Simulation summary

DFT-LDA gives BaAlBO3F2 [P6_3/m] a calculated widest gap near the Fermi level of 6.257 eV and a calculated gap between filled and empty levels of 6.257 eV. Measurements on BaAlBO3F2 (P-62c) find an optical gap of 7.52 eV (UV absorption edge).